DFT results

* AlHfBO5 (P21/c): DFT-r2SCAN mean atomic volume 10.4 Å³/atom
* niobium tungsten sulfide NbWS5 (P21, monoclinic): r2SCAN+rVV10 D_calc 5.36 g/cc, ΔE vs. competing phases 45 meV per atom, cohesive energy of the solid 5.27 eV per atom
* antifluorite Ir2P: DFT-r2SCAN bulk modulus K 303 GPa; vs measured: bulk modulus 306 GPa (cubic anti-fluorite (CaF2-type), 300 K, synchrotron powder XRD in diamond anvil cell)
* NbCrMnAl5 intermetallic (I4mm, tetragonal): DFT-r2SCAN enthalpy of formation -0.31 eV per atom